DFT results

the study of adsorption in BEEF-vdW (on RPBE's structures) predicts that TiSiS(001) (space group #129) (slab: large) has a BEEF-vdW ensemble standard deviation of the CO adsorption energy of 0.15 eV.

a hybrid's calculation of manganese's light (HSE06 ΔSCF on r2SCAN+U's structure, scaled to measurement) gives Mg₃V₂O₈ (space group #166) a luminescence energy of divalent manganese of 1.56 eV.

GGA-PBEsol gives Tl₃CaCdTa₃O₁₄ (space group #15) an E_form of -2.05 eV atom⁻¹.

r2SCAN+rVV10 gives KPdVO₄ (space group #85) an E_form of -1.87 eV atom⁻¹.